AlB3N3P (R3m) by r²SCAN → average volume per atom 9 Å^3/atom
Cu3RuLa2 (R-3m) by GGA-PBEsol → average volume per atom 17 Å^3/atom
Pb5SeTe4 (C2/m), +3% biaxial strain in the (010) plane by HSE → average volume per atom 35 Å^3/atom
PtTl2Br5Cl (I4mm) by r²SCAN → average volume per atom 30 Å^3/atom
YSi2TaSe8 (I-4m2) by GGA-PBEsol → average volume per atom 25 Å^3/atom
Pt (Fm-3m) by optB86b-vdW → average volume per atom 15 Å^3/atom; vs experiment: volume 15.09 Å³/atom (diffraction)
SnInCu (P4_2/mmc) by r2SCAN+D3(BJ)+SOC → average volume per atom 21 Å^3/atom
roquesite (InCuS2) by DFT-LDA → average volume per atom 20 Å^3/atom; vs experiment: volume 21.22 Å³/atom (diffraction)